high-temperature monoclinic CrI3: theory against experiment

Band gap: measured: 1.14 eV (optical gap, single crystal, 300 K, transmittance and reflectance) | calculated: r²SCAN+rVV10 1.22 eV; HSE06 1.74 eV; r²SCAN+U+rVV10 1.07 eV